First-principles data

Cu₄YSi₃ (space group P4/mmm, no. 123) by r²SCAN with the RPA's correction => average vacancy-set energy with RPA correction 1.49 eV
LiTlCdSe3 (space group Cm) by G0W0 with spin-orbit coupling => computed bandgap energy 1.59 eV
Mg₆LaGe₂ (space group C2/m, no. 12) by r²SCAN => volumetric mass density 3.38 g/cm³, energy above the lowest-energy combination of other phases 104 meV/atom, cohesive energy E_c 2.71 eV/atom, density of states at the Fermi level 0.33 per eV per atom
Cs4Ca3H10 (space group I4/mmm) by HSE06 => computed minimum direct band gap 4.10 eV, computed E_g (with SOC) 4.10 eV
NbInBa₂O₆ (space group Fm-3m, no. 225) by r²SCAN => K_0 157 GPa
Zr₁₅CuO₃₂ (space group P1, no. 1), (0 0 1) surface by r²SCAN (remark: may be polar) => surface formation energy 1.29 J/m2
Rb3W2N5 (space group I41) by an optimally tuned hybrid (PBE-based) => tuned fraction of short-range exact exchange 15.9 %, Wannier spread Ω of the orbital used for tuning 2.10 Å²
rhombohedral Bi₂Te₃ by HSE06 => computed bandgap energy 0.90 eV [lab value: band gap = 0.15 eV (rhombohedral tetradymite, spectroscopy)]
HfZr (space group P-6m2) by LDA => atomic volume 21.3 Å³/atom
ZrGd₂O₅ (space group Cmcm, no. 63), F interstitial (Fᵢ) by r²SCAN => excess volume of the cell with one added F atom over the pristine cell -6.0 Å3, difference in total cell magnetic moment (with minus without one interstitial F atom) 1 μ_B
GaMnLa₃S₇ (space group P6₃, no. 173) by r²SCAN => volumetric mass density 4.59 g/cm³, energy above the lowest-energy combination of other phases -24 meV/atom, cohesive energy E_c 5.18 eV/atom
Mn₃Cd₂O₈ (space group C2/m, no. 12) by r²SCAN => G 57 GPa, tensile modulus 153 GPa
τ-Co₂₁V₂B₆ by r²SCAN => E_f -0.17 eV/atom
BaSm2FeTe5 (space group I4/mcm) by r²SCAN (remark: 4f moments left out) => magnetization M 0.00 μ_B/atom
CdAg₂SiSe₄ (space group I-42m, no. 121) by r²SCAN+rVV10 => computed minimum direct band gap 0.85 eV
LuAlO3 (space group Pnma), (001) surface by r²SCAN => surface formation energy 1.88 J/m2
ordered ZnSiAs₀.₅P₁.₅ (space group C2, no. 5) by HSE06 with spin-orbit coupling => computed bandgap energy 1.87 eV
GaFe₅ (space group Cmmm, no. 65) by r²SCAN => volumetric mass density 7.99 g/cm³, energy above the lowest-energy combination of other phases 23 meV/atom, cohesive energy E_c 4.43 eV/atom, density of states at the Fermi level 0.52 per eV per atom
MgCu2-type Al₂La, (1 0 0) surface by r²SCAN => surface formation energy 1.24 J/m2
BiMg₂N (space group R-3m, no. 166) by HSE06 => computed bandgap energy 0.00 eV
NiHg₇Rb₁₆F₃₂ (space group Pmmm, no. 47) by r²SCAN0 (remark: the magnetic order is undecided) => magnetization M 0.04 μ_B/atom
A15 AuNb₃, (1 0 0) surface by r²SCAN+rVV10 => surface formation energy 2.65 J/m2
La23PtAl72 (space group P-6m2) by PBEsol => magnetization M 0.00 μ_B/atom
Al8C32AsN15H32Br24 (space group P1) by r²SCAN+D4 => magnetization M 0.00 μ_B/atom
PtCoLa₂O₆ (space group P2₁/c, no. 14) by r²SCAN+U => highest magnetic moment on any atom 2.56 μ_B, J_s 0.00 T, energy of the lowest non-ferromagnetic order relative to the ferromagnetic state -3 meV per magnetic atom [lab value: ordered moment = 2.8 μB (monoclinic double perovskite, for Co, 12 K, neutron powder diffraction)]
NaSbI₄ (space group P2/c, no. 13) by r²SCAN+rVV10 => G 6 GPa, tensile modulus 16 GPa
V₂Ta (space group P6₃/mmc, no. 194), (10-10) surface, slab: large by the study of adsorption in BEEF-vdW (on RPBE's structures) => BEEF-vdW uncertainty in the adsorption energy of CO 0.19 eV
Ru3Ir (space group Fm-3m) by r²SCAN => highest magnetic moment on any atom 1.40 μ_B, J_s 1.01 T, absolute value of the spin polarization at E_F 17 %, energy of the lowest non-ferromagnetic order relative to the ferromagnetic state 31 meV per magnetic atom
ordered Hg₀.₅Zn₀.₅Te (space group P-4m2, no. 115) by DD-RSH-CAM with spin-orbit coupling => computed E_g^dir − E_g (DD-RSH-CAM) 0.00 eV
AlZr₆Te₂ (space group P-62m, no. 189), (11-21) surface by PBEsol => surface formation energy 1.52 J/m2
Fe₃Ti₂Ge (space group P6₃/mmc, no. 194) by r²SCAN => atomic volume 13.4 Å³/atom
Cd7Si8SbAs4P12 (space group P1) by r²SCANh => E_f -0.19 eV/atom